Task: estimate the r2SCAN+D3(BJ) result for a selenium dopant on an arsenic site (Se_As) (6-fold site) in As2S3 [C2/m] (1 in 12).
Answer: calculated widest gap near the Fermi level 0.725 eV and calculated gap between filled and empty levels 0.000 eV
As measured, undoped As2S3 (monoclinic alpha (orpiment), P21/c) has a band gap of 2.7 eV (optical absorption).

Task: estimate the PBE0 result for Rb substituting for Ag in AgCrSe2 [R3m] (1 in 7).
Answer: calculated widest gap near the Fermi level 1.484 eV, calculated gap between filled and empty levels 1.484 eV, net spin moment of the cell 21 μB and largest spin moment on one atom 3.291 μB
In the lab, undoped AgCrSe2 (ordered layered phase, R3m) shows a band gap of 0.5 eV (single crystal, optical conductivity from reflectivity).

Task: estimate the PW91 result for the neutral nitrogen self-interstitial (N_i) in alpha-Ge3N4 (28-atom cell).
Answer: calculated widest gap near the Fermi level 0.786 eV and calculated gap between filled and empty levels 0.786 eV

Task: estimate the PBE result for a germanium dopant on a silicon site (Ge_Si) (site 2 of 3) in SiO2 [C2] (1 in 8).
Answer: calculated widest gap near the Fermi level 5.437 eV and calculated gap between filled and empty levels 5.437 eV
In the lab, undoped SiO2 (phase not stated) shows a band gap of 8.8 eV (approximate value).

Task: estimate the PBE result for WMo3Se4Te4 [P3m1].
Answer: calculated widest gap near the Fermi level 0.441 eV and calculated gap between filled and empty levels 0.441 eV

Q: What does PBE give for a neutral Cu interstitial in SrCeO3 [P3m1] (under -1.5% of biaxial strain in the (0001) plane (on the ordered crystal's own axes), 45-atom cell)?
A: The calculated widest gap near the Fermi level is 1.033 eV and the calculated gap between filled and empty levels is 0.000 eV.

Task: estimate the r2SCAN result for an indium dopant on a lead site (In_Pb) (site 2 of 2) in Pb4CdSnTe6 [P-3m1] (1 in 12).
Answer: calculated widest gap near the Fermi level 0.343 eV and calculated gap between filled and empty levels 0.000 eV

Q: What does PBE+D3(BJ) give for a lead dopant on a gold site (Pb_Au) in AuCuO [Cmme] (1 in 8)?
A: The calculated widest gap near the Fermi level is 0.374 eV and the calculated gap between filled and empty levels is 0.000 eV.

Q: What does PW91 give for a neutral sulfur monovacancy (V_S) in stannite Cu2ZnGeS4 (32-atom cell)?
A: The calculated widest gap near the Fermi level is 0.517 eV and the calculated gap between filled and empty levels is 0.517 eV.
Experimentally, undoped Cu2ZnGeS4 (stannite, I-42m) has a band gap of 2.25 eV (300 K, direct).

Q: What does PBE give for a free-standing 2D crystal of MoTe2?
A: The calculated widest gap near the Fermi level is 1.070 eV and the calculated gap between filled and empty levels is 1.070 eV.

Q: What does PBE give for a neutral Sn vacancy (site 1 of 2) in PbSn3O8 [Cmmm] (24-atom cell)?
A: The calculated widest gap near the Fermi level is 0.442 eV and the calculated gap between filled and empty levels is 0.000 eV.

Task: estimate the HSE06 result for WMoS4 [P-6m2] (under +2% of biaxial strain in the (0001) plane).
Answer: calculated widest gap near the Fermi level 1.102 eV and calculated gap between filled and empty levels 1.102 eV
Experimentally, unstrained WMoS4 (alloy, P63/mmc) has a band gap of 1.4 eV (photoluminescence at ambient conditions).

Q: What does HSE06@PBE give for a neutral selenium monovacancy (V_Se) (site 1 of 5) in ordered Mg0.2Cd0.8Se [Cm] (30-atom cell)?
A: The calculated widest gap near the Fermi level is 1.470 eV and the calculated gap between filled and empty levels is 1.470 eV.

Task: estimate the PW91 result for MgV2O6 [Amm2].
Answer: calculated widest gap near the Fermi level 1.928 eV and calculated gap between filled and empty levels 1.928 eV

Task: estimate the HSEsol result for SbFeSe3 [R3].
Answer: calculated widest gap near the Fermi level 1.064 eV, calculated gap between filled and empty levels 1.064 eV and largest spin moment on one atom 3.641 μB

Task: estimate the BLYP result for a tellurium dopant on a selenium site (Te_Se) in a sheet of ordered In0.5Ga0.5S0.5Se0.5 (1 in 9).
Answer: calculated widest gap near the Fermi level 1.099 eV and calculated gap between filled and empty levels 1.099 eV

Q: What does RPBE give for an indium dopant on a germanium site (In_Ge) (site 4 of 4) in ordered GeS0.5Te0.5 [Cm] (1 in 16)?
A: The calculated widest gap near the Fermi level is 0.208 eV and the calculated gap between filled and empty levels is 0.000 eV.

Q: What does r2SCAN0 give for a neutral indium-on-phosphorus antisite defect (In_P) in ordered InP0.5As0.5 [R3m] (under +3% of biaxial strain in the (0001) plane ({111} on the underlying cubic axes), 28-atom cell)?
A: The calculated widest gap near the Fermi level is 1.290 eV and the calculated gap between filled and empty levels is 1.290 eV.

Task: estimate the HSE06 result for SnWO5 [Cm].
Answer: calculated widest gap near the Fermi level 3.632 eV and calculated gap between filled and empty levels 3.632 eV

Task: estimate the PW91 result for ZrO2 [P42/nmc].
Answer: calculated widest gap near the Fermi level 4.062 eV and calculated gap between filled and empty levels 4.062 eV
In the lab, ZrO2 (P42/nmc) shows a band gap of 5.8 eV (tetragonal).

Q: What does HSE06 give for a neutral lithium-on-gallium antisite defect (Li_Ga) in alpha-LiGaO2 [R-3m] (28-atom cell)?
A: The calculated widest gap near the Fermi level is 5.377 eV, the calculated gap between filled and empty levels is 0.000 eV, the net spin moment of the cell is 2 μB and the largest spin moment on one atom is 0.265 μB.
As measured, undoped LiGaO2 (Pna21) has a band gap of 5.6 eV (powder, optical band gap).

Q: What does r2SCANh give for a neutral titanium monovacancy (V_Ti) in orthorhombic perovskite BaTiO3 (30-atom cell) (remark: doubtful: the moment doesn't fit the electron count, so bands are partly filled on this k-mesh)?
A: The calculated widest gap near the Fermi level is 2.739 eV, the calculated gap between filled and empty levels is 0.000 eV, the net spin moment of the cell is 1.5 μB and the largest spin moment on one atom is 0.442 μB.
In experiments on BaTiO3 (P4mm), the band gap is 3.3 eV (n-type).

Q: What does r2SCAN give for a bismuth dopant on a manganese site (Bi_Mn) in galaxite (MnAl2O4) (1 in 8)?
A: The calculated widest gap near the Fermi level is 2.924 eV and the calculated gap between filled and empty levels is 0.000 eV.

Q: What does PBEsol give for Sr2H3I [P-3m1]?
A: The calculated widest gap near the Fermi level is 1.859 eV and the calculated gap between filled and empty levels is 1.859 eV.